Computed values

Within hybrid DFT (HSE06), Ag$_{2}$CdSnS$_{3}$Se (space group Cm) is found to have a calculated widest gap near the Fermi level of 1.182 eV and a calculated gap between filled and empty levels of 1.182 eV.
Within hybrid DFT (HSE06), the point defect $\mathrm{H_{O}}$ (next to 1 Hf and 2 Zr) in ordered Hf$_{0.25}$Zr$_{0.5}$Ti$_{0.25}$O$_{2}$ (space group C2/m) (1 of 24 replaced) is found to have a calculated widest gap near the Fermi level of 2.587 eV, a calculated gap between filled and empty levels of 1.651 eV, a net spin moment of the cell of 1 μB and a largest spin moment on one atom of 0.763 μB.
W4Sn2TeS7Se4 (space group P1) (far pair) was studied in optB86b-vdW (remark: doubtful: the cells may differ in a second way, such as a distortion that only some of them made, so their differences needn't come from the stated change), where its calculated widest gap near the Fermi level equals 0.236 eV and its calculated gap between filled and empty levels equals 0.236 eV.
Within evGW0@r2SCAN, W2SSeTe2 (space group P3m1) is found to have a calculated widest gap near the Fermi level of 0.954 eV and a calculated gap between filled and empty levels of 0.954 eV.
Within hybrid DFT (HSE06), ordered W$_{0.5}$Mo$_{0.5}$S$_{1.25}$Te$_{0.75}$ (space group Pm) is found to have a calculated widest gap near the Fermi level of 0.953 eV and a calculated gap between filled and empty levels of 0.953 eV.
The neutral point defect $\mathrm{Se_{Te}}$ in CdZn$_{2}$SeTe$_{2}$ (space group C222) (periodic cell with 24 atoms) was studied in DD-r2SCANH, where its calculated widest gap near the Fermi level equals 0.858 eV and its calculated gap between filled and empty levels equals 0.858 eV.
Measurements on Bi2OS2 (P4/nmm) find an optical gap of 0.99 eV (from a Tauc plot that assumes a direct transition, at an unstated temperature, by diffuse reflectance, on a powder). Bi$_{2}$OS$_{2}$ (space group P4/nmm) was studied in DSH, where its calculated widest gap near the Fermi level equals 1.282 eV and its calculated gap between filled and empty levels equals 1.282 eV.
Within hybrid DFT (HSE06), Sr substituting for Ba in Ba2H3I (space group P-3m1) (5.56% Sr) is found to have a calculated widest gap near the Fermi level of 3.161 eV and a calculated gap between filled and empty levels of 3.161 eV.